First-principles data

Na2MnO3 (C2/m) by PBE+U → formation energy per atom -1.92 eV/atom
TaNbO5 (Cm), [100], [010] shear strain component = +6.75% by GGA-PBE → theoretical minimum vertical band gap 2.776 eV
PbAl2ZrO6 (I-42m) by r²SCAN → me* 0.97 m0
Rb2Mg2SbBi (P4mm), uniaxial ε_[001] = +2%, ε⊥ = 0 by PET-MAD-S 1.6 (machine-learned potential) → minimum optical phonon frequency ω_min at the Γ point (imaginary modes negative) 58.95 1/cm
SnHfSi2O8 (Pm) by MACE-MPA-0 (machine-learned potential) → formation energy per atom -2.62 eV/atom
ordered Sn0.5Ge0.5 (C2/m), +4.5% equibiaxial strain in (010) by PET-OMat-S (machine-learned potential) → minimum optical phonon frequency ω_min at the Γ point (imaginary modes negative) 49.23 1/cm
CuHgI4 (P-4m2) by PBE+D3(BJ) → crystallographic density Dx 5.976 g/cm³, mean nearest-neighbour distance 2.701 Å, a-axis length 4.191 Å, c 12.21 Å, ⟨dNN⟩ (Cu site, 4-fold coordination) 2.574 Å
Ba2RhVO6 (Fm-3m) by PBE+U → formation energy per atom -2.47 eV/atom
LiW2O4 (Fd-3m), at p = 3 GPa by GGA-PBEsol → theoretical bandgap energy 0.00 eV
CoPt4Pd3Si8 (Pm) by PET-OMat-S (machine-learned potential) → formation energy per atom -0.59 eV/atom
Fe4Co3Ni (I4/mmm), +1.2% equibiaxial strain in (100) by GGA-PBE → average DOS within approximately ±0.2 eV of the Fermi level 1.050 states/eV per atom, spin polarisation near the Fermi level -70.03 %, largest single-site spin moment (m_max) 2.812 Bohr magnetons, E_strained − E_unstrained 3.434 meV per atom, mean in-plane normal stress in the tension-positive convention 3.870 GPa
Cd5S3Te2 (R3m) by PET-OMat-S (machine-learned potential) → minimum optical phonon frequency ω_min at the Γ point (imaginary modes negative) 21.61 1/cm
Lu2Zn17 (R-3m) by PET-OMat-S (machine-learned potential) → formation energy per atom -0.21 eV/atom
NaPb3 (Pm-3m) by GGA-PBEsol → direction-averaged ρλ 9.567 10⁻¹⁶ Ω m², VRH Poisson's ratio 0.345, aggregate compressional wave velocity VP 2.454 km s⁻¹, transverse acoustic velocity vT in polycrystalline form 1.193 km s⁻¹, Debye temperature from elastic wave velocities 130.6 K
ordered Si0.125Ge0.875 (P3m1), under uniaxial strain of -1.5% in the [0001] direction by GFN1-xTB (tight binding) (remark: without LO-TO splitting) → maximum zone-center phonon frequency (no LO-TO splitting) 320 1/cm
ordered Cs0.5K0.5Br (P-3m1), +1.5% equibiaxial strain in (0001) by PET-OMat-S (machine-learned potential) → volume per atom 44.7 Å³/atom
ordered AlP0.25Sb0.75 (Pmm2) by GGA-PBEsol → a-axis length 4.236 Å, lattice parameter b 8.491 Å, c 5.964 Å, crystallographic density Dx 3.902 g/cm³, mean nearest-neighbour distance 2.526 Å, shortest Sb–neighbor distance in the first coordination shell 2.638 Å
zinc-blende GaAs (F-43m), +1.5% biaxial strain in the (001) plane by revPBE → volume per atom 24.9 Å³/atom [experimental value: unstrained GaAs (F-43m): volume = 22.59 Å³/atom (diffraction)]
BiTlS3 (R3c), at 0.5 GPa by PBE0 → theoretical bandgap energy 1.75 eV
La5YO9 (P3m1), +2.4% equibiaxial strain in (0001) by GGA-PBE → theoretical bandgap energy 3.68 eV
RuNbO4 (Cmmm) by MACE-MPA-0 (machine-learned potential) → B0 203 GPa
VRuSi (F-43m) by SevenNet-l3i5 (machine-learned potential) → aggregate compressional wave velocity VP 6.409 km s⁻¹, transverse acoustic velocity vT in polycrystalline form 2.651 km s⁻¹, Debye temperature from elastic wave velocities 359.6 K
MnFeNi6 (P4/mmm), -3% equibiaxial strain in (001) by PET-OMat-S (machine-learned potential) → E_strained − E_unstrained 16.43 meV per atom, mean in-plane normal stress in the tension-positive convention -8.532 GPa
La2FeAlO6 (C2/m) by revPBE → magnetization M 0.50 μB per atom
cubic perovskite CsPbF3, (001) biaxial strain, ε∥ = +1.5%, ε⊥ = 0 by HSE06@PBE → theoretical minimum vertical band gap 3.786 eV
SnTe (P6_3/mmc) by DFT-LDA → average DOS within approximately ±0.2 eV of the Fermi level 0.162 states/eV per atom, average Fermi velocity 6.044 10⁵ m/s
AuIn3 (Pm-3n) by r²SCAN → crystallographic density Dx 9.490 g/cm³, mean nearest-neighbour distance 2.957 Å, a-axis length 5.744 Å, ⟨dNN⟩ (In site, 14-fold coordination) 3.337 Å
Sn2STe, sheet, +1% biaxial strain in its plane by GGA-PBE → ionization potential (IP) 4.21 eV
ordered Mg0.5Cd0.5S (P3m1), under uniaxial strain of -2% in the [11-20] direction by PBE0@PBE → theoretical minimum vertical band gap 3.628 eV
ordered In0.5Al0.5Sb (P3m1), -1.5% equibiaxial strain in (0001) by GGA-PBEsol → a-axis length 4.404 Å, c 22.08 Å, crystallographic density Dx 5.174 g/cm³, mean nearest-neighbour distance 2.693 Å, shortest Al–neighbor distance in the first coordination shell 2.650 Å, first-shell Al bond distance (max.) 2.683 Å
tiemannite (HgSe) by PET-OMat-S (machine-learned potential) → Voigt–Reuss–Hill shear modulus 14.80 GPa, Young's modulus (Voigt–Reuss–Hill average) 39.45 GPa, elastic stiffness constant C11 50.13 GPa, elastic stiffness constant C12 34.06 GPa, elastic stiffness constant C44 22.25 GPa [experimental value: shear modulus = 14.8 GPa (isotropic average of measured elastic constants), C11 = 59.5 GPa (single crystal, 298 K), C12 = 43.1 GPa (single crystal, 298 K), C44 = 22 GPa (at 300 K, by pulse-echo sound-velocity measurements)]
PbHgSTe (R3m) by GGA-PBE → formation energy per atom -0.15 eV/atom